First-principles data

Formula	Space group	Method	Result	experimental value
Al2 Te5	I4/m	r²SCAN+SOC	valence-band spin-splitting energy 0.00 meV; valence-band spin-splitting coefficient α 0.00 eV Å; SOC-induced conduction-band spin splitting 0.00 meV; conduction band spin splitting parameter αc 0.00 eV Å	-
pyroxene CaZnGe2O6	-	DFT-r2SCAN	absolute value of the nuclear quadrupole coupling constant of zinc 2.23 MHz; highest-frequency Zn NQR line 0.613 MHz; electric field gradient Vzz at Ge -11.2 ×10²¹ V/m²; asymmetry parameter of the electric field gradient at Ge 0.62; absolute value of the nuclear quadrupole coupling constant of germanium 53.0 MHz; highest-frequency Ge NQR line 8.56 MHz	-
Hf1 In2 Pd5	I4/mmm	DFT-r2SCAN	N(EF) with SOC 0.22 per eV per atom	-
cubic titanium trialuminide	-	DFT-r2SCAN	G 78.7 GPa; E 193 GPa; Poisson coefficient 0.22; density 3.45 g/cc; bulk modulus −V(∂P/∂V) 116 GPa; AU 0.06	TiAl3 (I4/mmm): density = 3.36 g/cm³; TiAl3 (tI8, I4/mmm): shear modulus = 93 GPa (polycrystal, average of single-crystal constants), bulk modulus = 105.6 GPa (polycrystal, average of single-crystal constants); TiAl3 (I4/mmm): Young's modulus = 215 GPa, Poisson's ratio = 0.196 (ultrasonic pulse echo)
Mn1 P1 Pd5	P4/mmm	DFT-r2SCAN	ωp 4.65 eV; square root of the mean-square Fermi velocity 7.10 ×10⁵ m/s; ρ·λ 16.7 ×10⁻¹⁶ Ω m²; minimum unscreened plasma frequency 4.43 eV; max. plasma freq. 5.07 eV; figure of merit ρλ along the optimal transport axis 13.3 ×10⁻¹⁶ Ω m²	-
As1 Au2 Bi1	R-3m	DFT-r2SCAN	reflectance at 450 nm 77 %; reflectance at 550 nm 75 %; reflectance at 633 nm 77 %; reflectance at 650 nm 77 %	-
B2 strontium oxide	-	r²SCAN+SOC	Eg (r2SCAN+SOC) 3.31 eV	SrO (Fm-3m): band gap = 5.8 eV
N2 Sc1 Zr1	P4/mmm	DFT-r2SCAN	reflectance at 450 nm 10 %; reflectance at 550 nm 70 %; reflectance at 633 nm 87 %; reflectance at 650 nm 88 %	-